DFT results

ordered MgSe0.2Te0.8 [I-4] by GLLB-SC -> direction-averaged hole mass mh (harmonic mean) 0.552 mₑ
selenium monosulfide [P1], ε_biax = +1% in the (001) plane by rev-vdW-DF2 (remark: doubtful: it relaxed to a cell whose proportions differ from the given one's by over 8%) -> direction-averaged hole mass mh (harmonic mean) 0.463 mₑ, E_strained − E_unstrained 0.203 meV/atom, average in-plane stress (tensile positive) 0.209 GPa
Ag1 Ba2 F2 Li1 Te2 [P-4m2] by LDA -> direction-averaged hole mass mh (harmonic mean) 0.477 mₑ
BaPbMo2O8 [I-4] by r²SCAN -> direction-averaged hole mass mh (harmonic mean) 2.483 mₑ
KTaO3 [Pm-3m], +1% biaxial strain in the (110) plane, other dimensions held by HSE (remark: doubtful) -> direction-averaged hole mass mh (harmonic mean) 1.461 mₑ
Ba1 La1 O6 Sr1 Ta1 [Cm], +1.5% axial strain in the [001] direction by HSE (remark: doubtful) -> direction-averaged hole mass mh (harmonic mean) 2.867 mₑ
Al1 Au1 Ge1 Se4 [I-4] by MS2 (remark: doubtful) -> direction-averaged hole mass mh (harmonic mean) 0.306 mₑ
S1 Se1 Ti1 [I212121], +1% axial strain in the [010] direction by GGA-PBEsol -> direction-averaged hole mass mh (harmonic mean) 0.780 mₑ, E_strained − E_unstrained 0.002 meV/atom, uniaxial stress σ (positive in tension) 0.153 GPa
Ca1 Se2 [C2/c] by mBJ -> direction-averaged hole mass mh (harmonic mean) 0.957 mₑ
Cl1 Hg1 I3 In2 Pb1 [P-1], P1-type order, 47% pairs of dissimilar atoms by r²SCAN -> direction-averaged hole mass mh (harmonic mean) 0.417 mₑ, E − E(Cm order, 42% unlike pairs) 11.37 meV/atom
bismuth oxyselenide [I4/mmm], -2.4% axial strain in the [100] direction by HLE17 -> direction-averaged hole mass mh (harmonic mean) 0.549 mₑ; vs experiment: unstrained Bi2O2Se (I4/mmm): hole mass 2.41 m_e (single crystal, longitudinal, ARPES)
Al2 As3 Ga2 P1 [P3m1], +1% axial strain in the [0001] direction by r²SCAN -> direction-averaged hole mass mh (harmonic mean) 0.230 mₑ, E_strained − E_unstrained 1.083 meV/atom, uniaxial stress σ (positive in tension) 1.558 GPa
barium thiosilicate [Ama2], constrained to the Sr2SiS4 lattice by r²SCAN (remark: doubtful) -> direction-averaged hole mass mh (harmonic mean) 0.743 mₑ
Al2 O7 Ti2 [C2/c], pressure: 12 GPa by TPSS -> direction-averaged hole mass mh (harmonic mean) 2.399 mₑ
Ge1 O8 Sc1 Si1 Ta1 [I-4m2], ε_biax = +0.8% in the (001) plane by GGA-PBEsol -> direction-averaged hole mass mh (harmonic mean) 2.653 mₑ, E_strained − E_unstrained 1.429 meV/atom, average in-plane stress (tensile positive) 2.933 GPa
Ag1 Ba1 P1 Te4 [I-4] by MGGAC -> direction-averaged hole mass mh (harmonic mean) 0.609 mₑ, median photon energy hν for optical transitions 4.657 eV
NaLiV2Se3S [C2/m], +1.5% biaxial strain in the (001) plane by r2SCAN+D3(BJ) -> direction-averaged hole mass mh (harmonic mean) 1.216 mₑ, E_strained − E_unstrained 3.772 meV/atom, average in-plane stress (tensile positive) 2.318 GPa
CB4Cl6O [R3m], +3% shear strain between [0001] and [11-20] by r²SCAN (remark: doubtful) -> direction-averaged hole mass mh (harmonic mean) 4.335 mₑ
Cs3 H3 Mo1 O3 [R3], constrained to the Cs3MoO3F3 lattice by AM05 (remark: doubtful) -> direction-averaged hole mass mh (harmonic mean) 8.997 mₑ
C13H10N4Te5 [C2] by rVV10 -> direction-averaged hole mass mh (harmonic mean) 1.127 mₑ
Br2 H2 Si1 [C2/c] by PBEsol+D3(BJ) (remark: doubtful: it relaxed to a cell whose proportions differ from the given one's by over 8%) -> direction-averaged hole mass mh (harmonic mean) 1.610 mₑ
Li8 O8 Sn1 Ti1 [Amm2] by r²SCAN (remark: doubtful) -> direction-averaged hole mass mh (harmonic mean) 2.174 mₑ
Al4 As7 B3 [Imm2] by GGA-PBEsol -> direction-averaged hole mass mh (harmonic mean) 0.210 mₑ, arithmetic mean of the Voigt and Reuss shear moduli 57.57 GPa, Young's modulus E in the Hill approximation 142.7 GPa, VRH Poisson's ratio 0.240, theoretical Vickers hardness (Hv, empirical model) 8.693 GPa
C22F14 [P21/c], -1% biaxial strain in the (010) plane by LDA -> direction-averaged hole mass mh (harmonic mean) 3.245 mₑ